Calculated properties

We ran PBEsol+D3(BJ) on MgZn₃SSe₃ (space group #6) and found that its computed E_g^dir is 1.491 eV.
We ran PBE on MgIr₂O₄ (space group #227) (remark: without LO-TO splitting) and found that its highest Γ-point phonon frequency is 555 cm-1.
When HfTiSi₄ (space group #38) (under uniaxial strain of -1% in the [001] direction) is calculated with PBE, the cell length a is 3.627 Å, the cell length b is 3.628 Å, the c-axis length is 14.02 Å, the density ρ is 6.098 g/cm^3, the mean nearest-neighbour distance is 2.544 Å and the minimum first-shell coordination distance d_min of Hf is 2.683 Å.
When SnSi₃C₄ (space group #215) (biaxially strained by -1% in the (111) plane) is calculated with PBEsol, the ε_s is 12.
When HfTi₃O₈ (space group #12) (uniaxially strained by +1.6% along [001], zero transverse strain) is calculated with RPBE, the computed band gap E_g is 1.9 eV.
When V2S3Te (space group Imm2) is calculated with LDA, the net magnetization is 0.0 μ_B/atom.
We ran EAM (force field) on Fe₅Co₆Pt₂Ni (space group #99) and found that its wavenumber of the lowest-lying optical phonon at the Brillouin zone centre (negative if imaginary) is 50.30 cm-1.
We ran PBE on Li₈GeO₆ (space group #148) and found that its computed E_g^dir is 4.282 eV.
When a 2D sheet of BN (ε_biax = +1.6% in plane) is calculated with r2SCAN, the CBM depth below vacuum is 0.8 eV.
We ran r²SCAN+D3(BJ)-ATM on ZrPtS4 (space group P2/m) (+0.8% biaxial strain in the (100) plane) and found that its mean atomic volume is 21 Å³/atom.
We ran rigid-ion Morse (force field) on BaSc₂SnO₆ (space group #123) and found that its wavenumber of the lowest-lying optical phonon at the Brillouin zone centre (negative if imaginary) is -182.6 cm-1.
When CoAg (space group #221) is calculated with PBEsol, the ΔE_f is 0.6 eV/atom.
When La₂MnAlO₆ (space group #123) (P = 12 GPa) is calculated with PBE, the relative volume change is -5.603 %.
We ran PW91 on a 2D sheet of MoS₂ and found that its IP is 6.0 eV.
When TiNiSi₄ (space group #38) (P = 2.5 GPa) is calculated with MACE-MPA-0 (machine-learned potential), the mean atomic volume is 13 Å³/atom.
When LaCeCu₂Sn₂ (space group #164) (biaxially strained by +1.5% in the (11-20) plane) is calculated with PBE, the maximum atom-resolved spin moment is 0.680 Bohr magnetons, the elastic strain energy is 4.068 meV/atom and the mean in-plane normal stress in the tension-positive convention is 1.693 GPa.
We ran PBE+D3(BJ) on WMoSTe₂Se (space group #31) (biaxially strained by +2.4% in the (010) plane) and found that its electron effective mass is 0.67 m₀.
When TiNbAlC (space group #164) (biaxially strained by -0.75% in the (0001) plane) is calculated with PET-MAD-S 1.6 (machine-learned potential), the mean atomic volume is 14 Å³/atom.
When AlPS₄ (space group #112) (biaxially strained by +2.4% in the (001) plane) is calculated with PBE+D3(BJ), the mean atomic volume is 24 Å³/atom. In experiments on unstrained AlPS4 (P222), the volume is 23.99 Å³/atom (diffraction).
We ran PBEsol on MnFe₃Ni₃Co (space group #25) (P = 3 GPa) and found that its distance from Co to its farthest first-shell neighbor is 2.818 Å and its relative volume change is -1.593 %.
When In₂Ga₂AlN₅ (space group #160) (under uniaxial strain of +2% in the [11-20] direction) is calculated with LDA, the mean strain normal to the load axis is -0.483 %.
We ran PET-OMat-S (machine-learned potential) on Ba₂CuMoSe₆ (space group #87) and found that its ΔE_f is -0.9 eV/atom.
We ran PBE on KI (space group #225) and found that its computed band gap E_g is 4.0 eV. Experimentally, it has a band gap of 6.3 eV.
When BaSrZrPbO₆ (space group #47) (at the lattice parameters of BaSrZrTiO₆) is calculated with PBE, the mean nearest-neighbour distance is 2.198 Å and the average Pb-site bond length (6 nearest neighbors) is 2.069 Å.
When Hf₃TiSi₈ (space group #21) (under biaxial strain of +3% in the (001) plane, other dimensions fixed) is calculated with PBE, the electronic DOS in a window of about ±0.4 eV centered on the Fermi energy is 0.361 states/eV per atom, the elastic strain energy is 29.49 meV/atom and the mean in-plane normal stress in the tension-positive convention is 9.354 GPa.
When cubic MgPb₂TeO₆ (under biaxial strain of +1% in the (001) plane, other dimensions fixed) is calculated with PBE (remark: without LO-TO splitting), the highest Γ-point phonon frequency is 712 cm-1. Measurements on unstrained MgPb2TeO6 (Fm-3m) find a highest zone-centre phonon of 761 cm⁻¹ (powder, Raman).
We ran PBEsol on NbAsO5 (space group P4/nmm) (on the lattice of NbPO5) and found that its mean nearest-neighbour distance is 1.705 Å and its average As-site bond length (4 nearest neighbors) is 1.672 Å.
We ran PBE on Zr3O (space group R-3c) (+1.5% uniaxial strain along [0001], other dimensions held) and found that its elastic strain energy is 2.612 meV/atom and its uniaxial tensile stress (negative in compression) is 3.117 GPa.
When YYbAl₂O₆ (space group #164) (strained +1.2% in shear between [1-100] and [0001]) is calculated with SevenNet-0 (machine-learned potential), the elastic strain energy is 0.355 meV/atom and the shear stress is 0.777 GPa.
When a 2D sheet of Sb₂Te₃ is calculated with PBE, the average two-dimensional elastic modulus E_2D is 56.15 N/m.
We ran PBE on Mg₂TiGeO₆ (space group #146) and found that its ΔE_f is -2.5 eV/atom.
We ran PBE on rutile GeO2 (space group P42/mnm) (+1.6% uniaxial strain along [100], other dimensions held) and found that its electron effective mass is 0.20 m₀.